Tm2(C2O4)3·6H2O (P-1): calculated and measured properties

Volume: lab: 10.06 Å³/atom (295 K, diffraction) | calculated: r2SCAN+rVV10 9.36 Å³/atom